{"compound": "intermetallic VWSn₂", "space_group": "Pmma, #51", "method": "DFT-r2SCAN", "remark": "the magnetic order is undecided", "magnetization M [μB per atom]": 0.00}
{"compound": "La2Co3CuGe4", "space_group": "P-4m2", "system": "(001) surface", "method": "DFT-r2SCAN", "surface energy per unit area [J/m^2]": 1.27}
{"compound": "Pd7In5", "space_group": "P-1", "method": "DFT-r2SCAN", "V/N [Å³/atom]": 17.0}
{"compound": "manganese zirconium nitride (MnZr₃N₅)", "space_group": "P2₁/c, #14", "method": "DFT-r2SCAN", "E_form [eV/atom]": -1.44}
{"compound": "Nb₅Si₃H", "space_group": "I4/mcm, #140", "method": "DFT-r2SCAN", "mass per unit volume [g/cm3]": 7.00, "cohesive energy per atom [eV/atom]": 6.09, "D(EF) [per eV per atom]": 0.426}
{"compound": "silver platinum zirconium oxide (Ag₂PtZrO₅)", "space_group": "Pnma, #62", "method": "DFT-r2SCAN", "E_form [eV/atom]": -1.52}
{"compound": "MnFeGa₂Rh₄O₁₂", "space_group": "P6̄m2, #187", "method": "DFT-HSE06", "V/N [Å³/atom]": 10.3}
{"compound": "Sc₂MgGeP₄", "space_group": "P2₁/m, #11", "method": "r2SCAN+rVV10", "mass per unit volume [g/cm3]": 3.34, "E_compound − E_competing phases [meV/atom]": 68, "cohesive energy per atom [eV/atom]": 4.55, "D(EF) [per eV per atom]": 0.09}
{"compound": "Na2BaSnTe4", "space_group": "I-42m", "system": "(110) surface", "method": "r2SCAN+rVV10", "IP [eV]": 4.51}
{"compound": "barium calcium platinum arsenide (BaCaPtAs₂)", "space_group": "Cmcm, #63", "method": "DFT-r2SCAN", "E_form [eV/atom]": -1.13}
{"compound": "U2SiO8·2H2O", "space_group": "Fddd", "method": "r2SCAN+rVV10", "V/N [Å³/atom]": 12.5, "observed": "volume 12.83 Å³/atom (diffraction)"}
{"compound": "Na2BaMgI6", "space_group": "P21", "method": "DFT-HSE06", "computed energy gap [eV]": 4.37}
{"compound": "Ti3Nb2Mn6Al", "space_group": "P-3m1", "method": "DFT-r2SCAN", "V/N [Å³/atom]": 14.7}
{"compound": "cubic diamond (C)", "system": "no spin", "method": "DFT-r2SCAN", "mass per unit volume [g/cm3]": 3.54, "cohesive energy per atom [eV/atom]": 7.50, "observed": "C (diamond, Fd-3m): density 3.5 g/cm³ (300 K), cohesive energy 713 kJ/mol, or 7.39 eV per atom (heat of vaporisation)"}
{"compound": "titanium chromium tin germanide (Ti₆Cr₆SnGe₅)", "space_group": "P6̄, #174", "method": "DFT-r2SCAN", "mass per unit volume [g/cm3]": 6.39, "E_compound − E_competing phases [meV/atom]": 72, "cohesive energy per atom [eV/atom]": 4.35, "D(EF) [per eV per atom]": 0.44}
{"compound": "CaNi₃GeO₈ (011̄5)", "space_group": "R3̄m, #166", "method": "DFT-r2SCAN", "surface energy per unit area [J/m^2]": 0.79}